- HfGe2TiO8 (space group #65): HSE06 calculated smallest direct gap 3.101 eV
- YCuOSe (space group #129): HSE06 calculated smallest direct gap 2.426 eV [experiment: optical gap 2.58 eV (polycrystal, bulk sample)]
- Al4TiO8 (space group #12): OFR2 calculated smallest direct gap 2.618 eV
- Cu2ScGaS4 (space group #82): MS0 calculated smallest direct gap 1.792 eV
- Ca2Sn3O8 (space group #12), under uniaxial strain of +1% in the [010] direction: DD-r²SCANH calculated smallest direct gap 5.984 eV
- MgZn5CdTe7 (space group #8): r²SCAN+rVV10 calculated smallest direct gap 1.800 eV
- InGa4P2As3 (space group R3m), +2.4% biaxial strain in the (0001) plane, other dimensions held: r²SCANh calculated smallest direct gap 1.196 eV, energy relative to the unstrained cell 14.69 meV/atom, mean in-plane stress, positive in tension 4.088 GPa
- beta-GaN, -3% biaxial strain in (110), no Poisson relaxation: RS-DDH calculated smallest direct gap 3.474 eV [experiment: unstrained GaN (zincblende, F-43m): band gap 3.3 eV (0 K, direct)]
- Sr2CaSnTe2Se2 (space group #10), shear strain of +2.4% between the [001] and [010] directions: LDA calculated smallest direct gap 1.634 eV
- Sc2PbTiO6 (space group #146): DD-r²SCANH+SOC calculated smallest direct gap 4.078 eV
- rock-salt NaF, +3% biaxial strain in (111), no Poisson relaxation: r²SCAN calculated smallest direct gap 6.976 eV [experiment: unstrained NaF (Fm-3m): band gap 11.5 eV]
- Be2Mg2Se3Te (space group #160), under uniaxial strain of +1% in the [1-100] direction: DD-RSH-CAM calculated smallest direct gap 2.613 eV
- Li6PO5Br (space group F-43m), on the lattice of Li6PO5Cl: LDA calculated smallest direct gap 5.407 eV
- HfGeO4 (space group #65), at a pressure of 20 GPa: HSE06 calculated smallest direct gap 3.753 eV
- wurtzite InAs (space group P63mc), -4.5% biaxial strain in the (0001) plane: HSE06 calculated smallest direct gap 0.423 eV [experiment: InAs (wurtzite, P63mc): band gap 0.44 eV (nanostructure, 300 K, polarized photocurrent spectroscopy)]
- NaPt2S3 (space group #166): evGW0@r²SCAN calculated smallest direct gap 2.095 eV